According to PET-OMat-S (machine-learned potential), Mn2S3 in R-3c, no. 167 has an energy of formation of -0.58 eV/atom.
According to DFT-PBE, WSn4S10 in P-3m1, no. 164 has a density of states within about 0.4 eV of the Fermi level of 0.179 states/eV per atom.
At the PBE+D3(BJ) level, LiNbO3-type MgSnO3 (under 5 GPa) shows a volume of 11.2 Å³/atom.
According to vdW-DF-C09, MgAg2In in Fm-3m has a bulk modulus of 80 GPa.
At the PET-MAD-S 1.6 (machine-learned potential) level, LiLaSb2 in P4/nmm shows a volume of 26.8 Å³/atom.
At the optB88-vdW level, VHfTaSe6 in P3m1, no. 156 (biaxial ε_∥ = +1.5%, (0001) plane) shows a net moment of 0.13 μB/atom.
At the PET-OMat-S (machine-learned potential) level, D022 TaAl3 (-1% [110] uniaxial strain) shows a lowest optical phonon at the zone centre (negative if imaginary) of 166.5 cm⁻¹.
According to DFT-PBEsol, AlBN2 in R3m, no. 160 has a static permittivity of 10.1.
At the DFT-PBE level, Ge2ZrTiO6 in Pmm2, no. 25 shows a mean electron mass of 0.45 m_e.
At the PET-MAD-S 1.6 (machine-learned potential) level, Cd2SeTe in P3m1, no. 156 (biaxial ε_∥ = +1.5%, (0001) plane) shows an energy relative to the unstrained cell of 3.079 meV/atom and a mean in-plane stress, positive in tension of 1.014 GPa.
According to DFT-PBEsol, TiNiSi2 in P4/mmm, no. 123 has an energy of formation of -0.60 eV/atom.
At the PET-MAD-S 1.6 (machine-learned potential) level, InAlB2N4 in R3m, no. 160 shows an elastic constant C11 of 233.4 GPa, an elastic constant C12 of 255.4 GPa, an elastic constant C13 of 103.3 GPa, an elastic constant C33 of 653.2 GPa and an elastic constant C44 of 75.31 GPa.
According to DFT-PBE, a two-dimensional (2D) nanosheet of Ta4SeTe (uniaxial strain of +2.25% in the sheet plane, transverse to the shortest primitive vector) has a density of states within about 0.2 eV of the Fermi level of 0.737 states/eV per atom, an energy relative to the unstrained cell of 3.883 meV/atom and a uniaxial stress, positive in tension of 2.952 N/m.
According to DFT (LDA), wurtzite CdS in P63mc has a calculated smallest direct gap of 0.877 eV. Experiment gives it a band gap of 2.42 eV.
At the DFT (LDA) level, HfC in P63/mmc, no. 194 (remark: doubtful) shows a mean Fermi velocity of 4.625 10⁵ m/s.
According to DFT-r2SCAN, CrNbF6 in I4/mmm, no. 139 (biaxial ε_∥ = +4.5%, (001) plane) has a largest spin moment on one atom of 3.760 μB, an energy relative to the unstrained cell of 44.47 meV/atom and a mean in-plane stress, positive in tension of 8.642 GPa.